Calculated properties

Zr2VRu3Si3 in #38, ε_biax = +1.2% in the (001) plane by DFT-PBE -> volume 15 Å³ per atom
ordered W0.5Mo0.5N in #25 by DFT (r2SCAN) -> volume 10 Å³ per atom
TaNb2N3 in P-62m by DFT (r2SCAN) -> volume 11 Å³ per atom
delta-HfN by DFT (r2SCAN) -> volume 11 Å³ per atom [expt.: volume = 11.53 Å³/atom (diffraction)]